According to r²SCAN, MgTaPt6 (P4/mmm) has a formation energy per atom of -0.77 eV atom⁻¹.
Experimentally, ZrSe3 (P21/m) has a volume of 23.74 Å³/atom (diffraction). At the rev-vdW-DF2 level, ZrSe3 (P21/m) shows an atomic volume of 23.9 A^3/atom.
At the the study of doping limits (r²SCAN, against HSE06's band edges) level, thortveitite-type In₂O₇Si₂ shows an n-type doping limit (E_CBM − E_F) of -0.70 eV, a VBM-referenced Fermi energy at the hole-doping limit of 1.40 eV and a min(n-type doping limit below CBM, p-type doping limit above VBM) of -0.70 eV.
According to r²SCAN, In₄Pd₁₅Tm (P4/mmm) has a shear modulus G of 44 GPa and an elastic modulus of 120 GPa.